DFT results

r2SCAN gives monoclinic CsY(NH2)4 (C2/c) a heat of formation of -0.62 eV per atom. r2SCAN+rVV10 predicts that monoclinic cesium hafnium chloride (Cs2HfCl8) (C2/m) has a heat of formation of -1.96 eV per atom. r2SCAN predicts that tetragonal Y5Ir2Ga intermetallic (I4/mcm) has a heat of formation of -0.73 eV per atom. r2SCAN predicts that monoclinic cerium protactinium plutonium phosphide (CePa2Pu3P6) (C2/m) has a heat of formation of -1.56 eV per atom. r2SCAN gives orthorhombic strontium cobalt germanide (SrCoGe) (Pnma) a heat of formation of -0.31 eV per atom. r2SCAN predicts that trigonal hafnium zirconium bismuth phosphide (Hf3ZrBi2P2) (P3m1) has a heat of formation of -0.97 eV per atom. r2SCAN+rVV10 gives LaMg2Sb2 (I4/mmm) a heat of formation of -0.75 eV per atom. r2SCAN+rVV10 predicts that tetragonal radium lead selenide (Ra4PbSe5) (I4) has a heat of formation of -1.92 eV per atom. r2SCAN predicts that monoclinic lithium scandium uranium sulfide (Li3ScU2S6) (C2/m) has a heat of formation of -1.82 eV per atom. r2SCAN predicts that orthorhombic Gd2Mg3Ni2 intermetallic (Cmmm) has a heat of formation of -0.21 eV per atom. r2SCAN+U predicts that triclinic francium cobalt fluoride (Fr3CoF6) (P-1) has a heat of formation of -2.67 eV per atom. r2SCAN+rVV10 gives monoclinic C4H5N2O3P (P21/c) a heat of formation of -0.59 eV per atom. r2SCAN+U+rVV10 predicts that Cs2Mn3Cl8 (C2/m) has a heat of formation of -1.84 eV per atom. r2SCAN predicts that orthorhombic CaLaNiPd intermetallic (Amm2) has a heat of formation of -0.47 eV per atom. r2SCAN+U+rVV10 gives tetragonal potassium nickel bromide (K2NiBr5) (P4/mmm) a heat of formation of -1.15 eV per atom. r2SCAN predicts that Pd6Cu5Te (Immm) has a heat of formation of -0.16 eV per atom. r2SCAN+rVV10 gives monoclinic rubidium potassium thallium chloride (RbKTlCl3) (P21/m) a heat of formation of -1.89 eV per atom. r2SCAN predicts that SrY3Fe (Pm-3m) has a heat of formation of 0.19 eV per atom. r2SCAN+rVV10 gives triclinic C14H14ClNO6 (P-1) a heat of formation of -0.38 eV per atom. r2SCAN predicts that tetragonal ordered LaGa0.5Al0.5 (P4/mmm) has a heat of formation of -0.50 eV per atom. r2SCAN gives rhombohedral rubidium chromium molybdenum nitride (Rb2CrMoN4) (R3) a heat of formation of -0.58 eV per atom. r2SCAN+rVV10 gives monoclinic C2H8Co3O10S2 (P21/c) a heat of formation of -0.99 eV per atom. r2SCAN+U gives monoclinic lanthanum manganese oxide (LaMnO3) (C2/c) a heat of formation of -3.01 eV per atom. When LaMnO3 (Pnma) is measured, the formation enthalpy is -1425 kJ/mol (298.15 K, experimental standard enthalpy). r2SCAN predicts that rhombohedral MnCr2GeS6 (R3) has a heat of formation of -0.78 eV per atom.